{"compound": "SbAlAs2", "space_group": "P3m1", "method": "PBEsol", "remark": "without LO-TO splitting", "highest optical phonon frequency at Γ [cm⁻¹]": 379}
{"compound": "SnGe7C2", "space_group": "I-4m2", "method": "LDA", "electronic density of states near the Fermi level (within about 0.2 eV) [states/eV per atom]": 0.188}
{"compound": "RhNaS₂", "space_group": "R3m", "method": "PET-OMAD-S (machine-learned potential)", "remark": "without LO-TO splitting", "highest optical phonon frequency at Γ [cm⁻¹]": 349}
{"compound": "La₄SeS₄", "space_group": "C2/m", "method": "v2-sregTM", "theoretical band-gap energy [eV]": 0.0}
{"compound": "Co₂WTa", "space_group": "P2₁/m", "method": "r²SCAN", "electronic density of states near the Fermi level (within about 0.2 eV) [states/eV per atom]": 0.774}
{"compound": "IrMn₂O₄", "space_group": "Imma", "system": "Imma ordering, 62% unlike pairs", "method": "PBEsol", "remark": "not the ground state", "net spin moment [Bohr magnetons per atom]": 1.0}
{"compound": "AuV₂", "space_group": "I4/mmm", "method": "r²SCAN", "theoretical band-gap energy [eV]": 0.0}
{"compound": "carbon dioxide-III", "method": "mBEEF", "remark": "doubtful: it includes the strain energy of another functional's geometry", "formation energy per atom [eV per atom]": -1.4}
{"compound": "SnCd₂PbSe₄", "space_group": "Pmm2", "method": "PBEsol", "volume per atom [A^3/atom]": 25}
{"compound": "B3NP2", "space_group": "P3m1", "method": "r²SCAN", "m_h* (harmonic average over directions) [m_e]": 0.301, "G_VRH [GPa]": 154.0, "Hill-averaged Young's modulus [GPa]": 367.5, "elastic stiffness constant C11 [GPa]": 374.3, "elastic stiffness constant C12 [GPa]": 136.2}
{"compound": "MgSbSe₃", "space_group": "R3̄", "method": "GLLB-SC", "m_h* (harmonic average over directions) [m_e]": 1.011}
{"compound": "Al₂PAs", "space_group": "R3m", "method": "GFN1-xTB (tight binding)", "elastic stiffness constant C44 [GPa]": 29.33, "Poisson's ratio ν_H in the Hill approximation": 0.290, "empirically predicted hardness H_V [GPa]": 5.061, "aggregate compressional wave velocity V_P [km/s]": 6.056, "transverse elastic wave velocity in the polycrystal [km/s]": 3.291, "Debye characteristic temperature from elastic data [K]": 393.5}
{"compound": "bcc silver", "method": "PBEsol", "volume per atom [A^3/atom]": 17, "experimental value": "Ag (Fm-3m): volume = 17.06 Å³/atom (diffraction)"}
{"compound": "PbRuNbLi", "space_group": "F4̄3m", "method": "r²SCAN", "B_0 [GPa]": 152}
{"compound": "BePb₃SSe₃", "space_group": "Cm", "method": "r²SCAN", "transverse elastic wave velocity in the polycrystal [km/s]": 1.360, "Debye characteristic temperature from elastic data [K]": 149.2}
{"compound": "HfZrTi2Pd4Cu4Ga4", "space_group": "I-42m", "method": "PET-OMat-S (machine-learned potential)", "G_VRH [GPa]": 21.27, "Hill-averaged Young's modulus [GPa]": 60.74, "elastic stiffness constant C11 [GPa]": 149.8, "elastic stiffness constant C12 [GPa]": 134.3, "elastic stiffness constant C13 [GPa]": 137.7, "elastic stiffness constant C33 [GPa]": 147.0}